Crystal  Symmetry  Case  measured  Theory  Volume [Å³/atom]
Hf$_{3}$TeS$_{5}$  P31m  -  -  rev-vdW-DF2  24
Co$_{2}$AsO$_{6}$  P$\bar{3}$1m  -  -  PET-OMat-S (machine-learned potential)  9
WIr5  Amm2  +1.2% biaxial strain in the (100) plane  -  DFT (r2SCAN)  15
Pb$_{5}$Se$_{6}$  C2/m  -  -  DFT (r2SCAN)  30
LaCo$_{2}$B$_{2}$  I4/mmm  +1.5% [001] uniaxial strain  -  DFT-PBEsol  13
Ta7Co  Pm-3  -  -  hybrid DFT (HSE06)  17
CsKInBi  R3m  1.5 GPa  -  MACE-MPA-0+D3(BJ) (machine-learned potential)  39
PdPt$_{6}$  R$\bar{3}$m  -  -  DFT (r2SCAN)  15
rock salt HgSe  Fm$\bar{3}$m  1.5 GPa  HgSe (F-43m) at ambient pressure: volume 27.98 Å³/atom (diffraction)  DFT-PBEsol  22
WMoSSe$_{2}$Te  P3m1  -2% (0001) biaxial strain  -  r2SCAN+D3(BJ)  20
WTiSn2Se8  C2/m  +1% biaxial strain in the (001) plane  -  DFT-PBEsol  25
Ba3ScAlO6  I4mm  -  -  hybrid DFT (HSE06)  16
In$_{4}$GaAlAs$_{6}$  Cm  +0.8% (001) biaxial strain  -  DFT (r2SCAN)  27
V$_{5}$Si  Cmmm  -1% (001) biaxial strain  -  PET-MAD-S 1.6 (machine-learned potential)  13
GaAl$_{4}$As$_{2}$Sb$_{3}$  I$\bar{4}$m2  -  -  r2SCAN+D4  26
Rh2RuAl4  R3m  -1% biaxial strain in the (0001) plane  -  r2SCAN+rVV10  14
RePd$_{5}$Sn  P4/mmm  -  -  DFT-PBEsol  16
RuInO$_{4}$  P2$_{1}$/c  +1.5% (001) biaxial strain  -  PET-OMat-S (machine-learned potential)  12
CoPt$_{2}$Ni$_{9}$  P4/mmm  -  -  EAM (force field)  11
LiPO$_{2}$  P2$_{1}$/m  -  -  HSE06+D3  12
Rh$_{5}$Al$_{3}$  Cmmm  -  -  DFT-PBEsol  13
L10 TiIr  -  -0.8% [001] uniaxial strain  unstrained TiIr (P4/mmm): volume 15.21 Å³/atom (diffraction)  OFR2  15
Ti$_{4}$O$_{5}$  I4/m  -1% (001) biaxial strain  -  SevenNet-0 (machine-learned potential)  10
Cs$_{2}$LuScS$_{4}$  R$\bar{3}$m  -  -  HSEsol  26